Computed values

Hg₂O₇Ta₂ pyrochlore / r2SCAN+rVV10 / density 10.19 g/cm³ / energy above competing phases -26 meV/atom / cohesive energy 5.67 eV/atom
B₃InMgZr in R3̄m / r2SCAN meta-GGA / density 5.52 g/cm³ / energy above competing phases 47 meV/atom / cohesive energy 5.29 eV/atom / states at Fermi level 0.15 per eV per atom
Gd₂Ge₂O₇ in P4₁2₁2 / r2SCAN meta-GGA / volume 14 Å³/atom; vs experiment: Gd2Ge2O7 (P1): volume = 13.02 Å³/atom (diffraction)
B₄Mg₂Ti in R3̄m / r2SCAN meta-GGA / formation energy -0.5 eV/atom
melilite-type Ca₂Ge₂O₇Zn / r2SCAN meta-GGA / formation energy -2.4 eV/atom
Mg3TeSe2 in Imm2 / r2SCAN+rVV10 / bulk modulus 46 GPa
NaTaMoO6 in Cc / HSE06 hybrid DFT / net magnetic moment 0.0 μB/atom
Hg₇Mg₈Ti in P4/mmm, (114) face / r2SCAN meta-GGA (remark: on (114), next to Ti) / barrier to splitting adsorbed H2 in r2SCAN 0.09 eV / transition-state energy for splitting H2 in r2SCAN -0.31 eV
BaS₃₂Sc₂₉Y₂ in P4/mmm / r2SCAN meta-GGA / formation energy -2.1 eV/atom
Ca₃PbSe₄ in I4/mmm / r2SCAN meta-GGA / electronic permittivity by r2SCAN 7.26
Gd2V2O2Se3 in P63/mmc / r2SCAN meta-GGA / density 6.91 g/cm³ / energy above competing phases 14 meV/atom / cohesive energy 5.71 eV/atom
Br₂La in P3̄m1 / r2SCAN+rVV10 / theoretical band gap 0.0 eV
Ag₅Hg₂ in R3̄m / optB86b-vdW / volume 19 Å³/atom
NaS₃SiSr₃ in Pban / HSE06 hybrid DFT / theoretical least direct gap 1.76 eV
Ge₂Rh₃Zr in P6₃/mmc / r2SCAN meta-GGA / net magnetic moment 0.0 μB/atom
Cu₂La₄Te₃ in C2/m, (112) face / DFT (PBEsol) / surface energy 0.7 J/m2
LaBiAl2O6 in Cmc21 / r2SCAN meta-GGA / bulk modulus 167 GPa
AlMg₁₅Te₁₆ in C2/m / r2SCAN meta-GGA / net magnetic moment 0.0 μB/atom
Cu₃Fe₂IrO₆ in C2/m / r2SCAN meta-GGA / bulk modulus 161 GPa
orthorhombic In₂O₁₂W₃ / r2SCAN meta-GGA / net magnetic moment 0.0 μB/atom
BiISr₂ in I4₁/amd / r2SCAN+rVV10 / shear modulus 16 GPa / Young's modulus 41 GPa
C₂S₂TlZr₃ in R3̄m, (0001) face / r2SCAN meta-GGA / surface energy 0.1 J/m2
GaLa₂N₂ in P4/nmm / r2SCAN meta-GGA / surface energy of the lowest termination of the easiest face 0.60 J/m² / work function of the lowest termination of the easiest face 1.99 eV
ReNi23Si8 in P4/mmm / r2SCAN meta-GGA / density 8.61 g/cm³ / energy above competing phases 49 meV/atom / cohesive energy 5.13 eV/atom / states at Fermi level 0.55 per eV per atom
Be₃Cd₄S₈Zn in P1, (320) face / r2SCAN+rVV10 / surface energy 0.6 J/m2
Co₂Ga₄GeMg in P2, (111) face / RPBE / adsorption energy of H by RPBE -0.25 eV
MoNO₇Si₇Sr₂₄ in P1 / HSE06 hybrid DFT / theoretical band gap 0.2 eV
Ni₂₄O₃₀RuZn₅ in C2/m / r2SCAN+U / formation energy -1.2 eV/atom
Cu2Si4O9 in P21/c / r2SCAN+U+rVV10 / density 2.99 g/cm³ / energy above competing phases 60 meV/atom
AsCa₂LaO₁₂Si₂Zn₂ in I4₁/acd / r2SCAN+U, scaled to measurement / energy of Mn²⁺'s emission from r2SCAN+U 1.66 eV
Co5Ga in P4/mmm / r2SCAN meta-GGA / net magnetic moment 1.4 μB/atom
Li7Sr8Mg3Ga8Al14N31 in P1 / r2SCAN meta-GGA / volume 12 Å³/atom